SiZrN2 (P4/mmm) / PBEsol / near-Fermi-level density of states (DOS, window half-width ≈ 0.2 eV): 0.417 states/eV per atom / Fermi-surface average of v_F: 7.377 10⁵ m/s
ordered Ge0.75Si0.25 (No. 12), (001) plane strained biaxially by -3%, remaining dimensions unchanged / GFN1-xTB (tight binding) / lowest Γ-point phonon frequency excluding acoustic modes (imaginary reported as negative): 38.73 cm-1
ordered Sn0.5Ge0.25Si0.25 (No. 115), +0.5% uniaxial deformation along [110] / GFN1-xTB (tight binding) / elastic strain energy: 0.094 meV per atom / uniaxial stress (tension positive): 0.214 GPa
FeLi3N2 (No. 72), -1.2% uniaxial deformation along [010] / PET-OMat-S (machine-learned potential) / elastic strain energy: 0.880 meV per atom / uniaxial stress (tension positive): -2.586 GPa
NbTa2N3 (No. 44) / PBEsol / near-Fermi-level density of states (DOS, window half-width ≈ 0.4 eV): 0.081 states/eV per atom
AlInGa2O6 (P-3m1) / SevenNet-l3i5 (machine-learned potential) / E_form: -1.97 eV per atom
SiPb (Pm-3m) / PBEsol / V/N: 22.8 Å³/atom
V2STe2 (P-6m2), +5.4% shear strain between [1-100] and [11-20] / PBEsol / average nearest-neighbor distance: 2.473 Å / shortest S–neighbor distance in the first coordination shell: 2.163 Å / distance from sulfur to the furthest atom in its first coordination sphere: 2.174 Å
Ge2SSe, sheet, +1.2% biaxial strain in its plane / LDA / E_vac − E_CBM: 3.54 eV
ReW3 (No. 71), +0.8% uniaxial deformation along [010] / r2SCAN / V/N: 15.7 Å³/atom
theophrastite (H2NiO2) / vdW-DF-C09 / lowest Γ-point phonon frequency excluding acoustic modes (imaginary reported as negative): 332.5 cm-1
InCa3 (No. 225), under biaxial strain of +1% in the (001) plane / WC / V/N: 31.2 Å³/atom
ordered AlP0.5Sb0.5 (No. 156) / optB88-vdW (remark: doubtful: it includes the strain energy of another functional's geometry) / E_form: -0.41 eV per atom
WRuCuAl (Pmmm), at 5 GPa / r2SCAN / distance from aluminum to the furthest atom in its first coordination sphere: 3.042 Å / volumetric strain: -2.052 %
TiSi2O6 (No. 5), -3.6% uniaxial deformation along [010] / rigid-ion Morse (force field) / V/N: 13.9 Å³/atom
ordered WSe0.25S1.75 (No. 8), (100) plane strained biaxially by -2.4%, remaining dimensions unchanged / GFN1-xTB (tight binding) / theoretical band gap: 1.68 eV
Ga2Ca (No. 194) / MACE-MPA-0 (machine-learned potential) / E_form: -0.53 eV per atom; vs experiment: formation enthalpy -116 kJ/mol (give or take 0.05, at 298 K, by liquid-gallium solution calorimetry)
edgarbaileyite (Hg6Si2O7), under biaxial strain of +2% in the (010) plane / PBEsol (remark: doubtful) / elastic strain energy: 6.777 meV per atom
MoTiH (No. 8) / PBEsol / V/N: 11.1 Å³/atom
SnAl2SrO6 (No. 121) / r2SCAN / theoretical band gap: 1.44 eV
Cs2SbNbO6 (P4/mmm) / PBE (remark: without LO-TO splitting) / highest Γ-point phonon frequency: 531 cm-1
CrWN2 (Pmm2) / PBEsol / V/N: 9.1 Å³/atom
As2SeTe2 (R-3m) / LDA / theoretical direct gap E_g,dir: 0.154 eV
ordered Ge0.2Si0.8C (No. 119) / PBE / elastic tensor component C13: 122.4 GPa / elastic tensor component C33: 364.7 GPa / elastic tensor component C44: 226.6 GPa / ν_VRH: 0.163 / empirically estimated Vickers hardness: 26.84 GPa / polycrystalline longitudinal elastic wave velocity v_l: 10.84 km/s
Sr2CP2Cl2 (No. 12) / PET-OMat-S+D3(BJ) (machine-learned potential) / bulk modulus B: 33 GPa
WMoS3Se (P3m1), +0.5% biaxial strain in the (0001) plane / WC / theoretical direct gap E_g,dir: 1.546 eV
HfZr3O8 (C2/m), at 4 GPa / r2SCAN / electron effective mass: 0.88 mₑ
demicheleite-(Br) (BiSBr) (No. 62), under uniaxial strain of +2.4% in the [001] direction, other dimensions fixed / PBE+D3(BJ) / theoretical direct gap E_g,dir: 1.967 eV; vs experiment: BiSBr (Pnma): smallest direct gap 2.03 eV (film, photothermal deflection spectroscopy)
MnAgRb2F6 (No. 225), -0.8% uniaxial deformation along [111] / PET-OMat-S (machine-learned potential) / elastic strain energy: 0.135 meV per atom / uniaxial stress (tension positive): -0.331 GPa
ZrTa3C4 (No. 65) / r2SCAN / near-Fermi-level density of states (DOS, window half-width ≈ 0.2 eV): 0.291 states/eV per atom
CsCl-type CsBr (No. 221) / r2SCAN / m.p.: 735.9 K; vs experiment: melting point 636 °C, or 909 K (approximate)
In2Cu3Ag3 (No. 25), +2% uniaxial deformation along [100] / TPSS / near-Fermi-level density of states (DOS, window half-width ≈ 0.2 eV): 0.285 states/eV per atom